Simulation summary

rutile tin dioxide in No. 136 by G0W0+BSE -> refractive index at 589 nm with excitons 2.063; vs experiment: refractive index = 1.997 (at 589 nm)
GaAlN2 in P4/mmm, +2% biaxial strain in the (100) plane by HSE06+BSE -> refractive index at 589 nm with excitons 2.585
AlB3N4 in No. 215 by HSE06+BSE -> refractive index at 589 nm with excitons 2.147
zinc-blende MgSe in F-43m, at 1 GPa by HSE06+BSE -> refractive index at 589 nm with excitons 2.439; vs experiment: MgSe (rock salt, Fm-3m) at ambient pressure: refractive index = 2.44 (at 589 nm)
GaAl2N3 in No. 129, 5 GPa by HSE06+BSE -> refractive index at 589 nm with excitons 2.327; vs experiment: GaAl2N3 (alloy, P63mc): refractive index = 2.176 (film, in the basal plane, prism coupling at 632.8 nm)
zinc metagermanate ilmenite, -2.4% biaxial strain parallel to (0001) by HSE06+BSE -> refractive index at 589 nm with excitons 1.963
CN in No. 58, +1% biaxial strain parallel to (010) by HSE06+BSE -> refractive index at 589 nm with excitons 2.298; vs experiment: CN (Pbca): refractive index = 1.462 (film, at 670 nm, 100 K, two-laser interferometry)
NaAlAsH in No. 186, uniaxial strain ∥ [11-20]: -1% by G0W0+BSE -> refractive index at 589 nm with excitons 2.795
Mg4CdO5 in No. 87 by HSE06+BSE -> refractive index at 589 nm with excitons 1.910
magnesium orthosilicate in No. 164, uniaxial strain ∥ [1-100]: +2.4% by HSE06+BSE -> refractive index at 589 nm with excitons 1.752; vs experiment: unstrained Mg2SiO4 (olivine): refractive index = 1.651 (at 589 nm, mean index)
HP1-silicon disulfide, 8 GPa by HSE06+BSE -> refractive index at 589 nm with excitons 2.596
GaAl2BN4 in No. 82, -2% biaxial strain parallel to (001) by HSE06+BSE -> refractive index at 589 nm with excitons 2.280